compound & space group & case & theory & remark & calculated band-gap energy [eV] & experiment \\
\hline
monoclinic Al$_3$BAs$_4$ & Cm & - & r²SCANh & - & 1.58 & - \\
3R-GaSe & - & uniaxially strained by +1.5% along [11$\bar{2}$0], zero transverse strain & TASK & - & 2.15 & unstrained GaSe (R3m): band gap = 2.01 eV (295 K, photoluminescence peak) \\
tetragonal V$_3$Se & I$\bar{4}$2m & uniaxially strained by +4.5% along [001], zero transverse strain & SCAN+rVV10 & - & 0.00 & - \\
orthorhombic Nb$_5$Ir$_7$ & Pmm2 & +3.6% equibiaxial strain in (001), other strain components zero & DFT (PBEsol) & - & 0.00 & - \\
tetragonal FeRh$_2$Ga$_3$ & P4/mmm & - & HSE06 hybrid DFT & - & 0.00 & - \\
tetragonal ScHfRuIn & P4mm & - & r2SCAN meta-GGA & - & 0.00 & - \\
orthorhombic InWN$_3$ & Pmc2$_1$ & (001) in-plane biaxial strain of +3% & HSE06 hybrid DFT & - & 1.98 & - \\
monoclinic K$_2$CaCd$_2$Te$_4$ & C2/m & - & DFT (PBEsol) & - & 1.25 & - \\
Pb2HfTiO6 & Fm-3m & - & HISS & - & 4.16 & - \\
IrO3 & R-3c & -1% biaxial strain in the (11-20) plane & DFT (PBEsol) & - & 0.00 & - \\
trigonal MgCdZn$_4$O$_6$ & P3m1 & - & HSE06 hybrid DFT & - & 1.78 & - \\
rhombohedral ordered Ga$_{0.2}$In$_{0.6}$Al$_{0.2}$N & R3m & [11$\bar{2}$0] axis strained uniaxially by -2.25% & HISS & - & 1.78 & - \\
KMgBiI6 & P312 & - & ωB97X & - & 7.54 & - \\
SnSe & P-6m2 & - & HSE06 hybrid DFT & - & 0.00 & SnSe (orthorhombic layered (GeS type), Pnma): band gap = 0.8 eV (single crystal, 300 K, optical reflectance) \\
orthorhombic Ag$_2$InF$_5$ & Cmcm & - & GW (G₀W₀@HSE06) & - & 4.53 & - \\
tetragonal Mn$_5$Fe$_2$Pd$_7$ & P4/mmm & - & HSE06 hybrid DFT & not the ground state; doubtful: the cell isn't fully relaxed & 0.00 & - \\
MgCu2SiS4 & Pmn21 & -0.75% biaxial strain in the (100) plane & CAM-B3LYP & - & 6.10 & unstrained MgCu2SiS4 (Pmn21): band gap = 3.2 eV (powder, UV/Vis/NIR diffuse reflectance) \\
WRb2Br6 & Fm-3m & fixed Rb2UBr6 cell & r2SCAN meta-GGA & - & 0.00 & - \\
rhombohedral ordered Hg$_{0.5}$Zn$_{0.5}$S$_{0.5}$Te$_{0.5}$ & R3m & - & DFT (PBEsol) & - & 0.00 & - \\
monoclinic ordered Al$_{0.5}$Ga$_{0.5}$VO$_4$ & Cm & - & TASK & - & 2.77 & - \\
Al3N2As & Cmc21 & - & HSE06 hybrid DFT & - & 2.80 & - \\
orthorhombic Hf$_4$CO & Pmmm & - & HSE06 hybrid DFT & - & 0.00 & - \\
Au3Cu & I4/mmm & - & HSE06 hybrid DFT & - & 0.00 & Au3Cu (ordered L1_2, Pm-3m): band gap = 0 eV (metallic, no gap) \\
C3N & Cmmm & - & DFT-LDA & - & 0.00 & - \\
monoclinic Bi$_2$Te$_3$ & C2 & - & HSE06+D3 & - & 0.82 & Bi2Te3 (phase not stated): band gap = 0.15 eV (approximate value) \\
PbGe3SSe3 & Cm & -2.25% uniaxial strain along [010], other dimensions held & HISS & - & 0.55 & - \\
tetragonal Ta$_5$Mn$_4$Ni & P4/mmm & 16 GPa & PBEsol+SOC & - & 0.00 & - \\
tetragonal MnCo$_3$Pt$_2$Ni$_2$ & P$\bar{4}$m2 & 12 GPa & DFT (PBEsol) & - & 0.00 & - \\
monoclinic La$_2$Pd$_2$Au$_3$ & C2/m & - & DFT (PBEsol) & - & 0.00 & - \\
triclinic ordered CuZn$_{0.5}$Cd$_{0.5}$GaS$_3$ & P1 & (001) in-plane biaxial strain of -1.2% & r²SCAN+D3(BJ) & - & 0.91 & - \\
cubic Hf$_4$GaO$_8$ & F$\bar{4}$3m & -1.5% equibiaxial strain in (001), other strain components zero & HSE06 hybrid DFT & - & 0.00 & - \\
tetragonal HfNi$_2$Al$_5$ & I4/mmm & (001) in-plane biaxial strain of -1.5% & optB88-vdW & - & 0.00 & - \\